DFT results

Compound  Symmetry  Case  Theory  Remark  Electron work function [eV]  experimental value
monoclinic HfTaSSe3  Cm  two-dimensional structure, 1 layer  r2SCAN+D3(BJ)  doubtful  5.01  -
TiPtSi2  -  (010)-oriented film, about 13 Å thick (on the ordered crystal's own axes)  PBE  -  4.69  -
fcc Ba  -  (111)-oriented surface, 14.3 Å film  LDA  -  2.61  Ba (Im-3m): work function 2.52 eV (approximate, photoelectric threshold)
β-WB  Cmcm  (001)-oriented surface, 6.2 Å film  PBE  -  4.49  -
IrCuAl2  Cmme  (110) surface, 8.7 Å film  rev-vdW-DF2  -  4.95  -
tetragonal PtNiSi2  P4mm  (110)-oriented surface, 9.2 Å film  PBE  -  4.75  -
NbCd3  -  (111) film, about 12 Å thick, with Pb for the outermost Cd  PBEsol  -  3.97  -
Mn2PAs  Pmc21  (010) surface, 17.7 Å film  PBEsol  -  3.79  -
orthorhombic PtPdSi2  Pmc2_1  (010)-oriented surface, 6.0 Å film  PBEsol  -  4.94  -
NiS  Fm-3m  (001) surface, 9.3 Å film  PBE  -  4.99  -
orthorhombic Y2Re2AlSb  Amm2  (010)-oriented surface, 8.4 Å film  PBEsol  -  4.13  -
tetragonal ZrCuSiAs  P4/nmm  (100)-oriented surface, 5.5 Å film  PBEsol  -  4.63  -
In  Fm-3m  (111) surface, 8.3 Å film  PBE  -  3.82  In (I4/mmm): work function 4.12 eV
3R-MoSSe  -  two-dimensional structure, 4 layers  PBE+D3(BJ)  doubtful  5.72  -
Te  Pm-3m  (001) surface, 16.0 Å film  r2SCAN  -  4.74  Te (P3121): work function 4.8 eV (photoelectric)
MnP-type PdGe  Pnma  (010) surface, 7.1 Å film  r2SCAN  -  4.57  -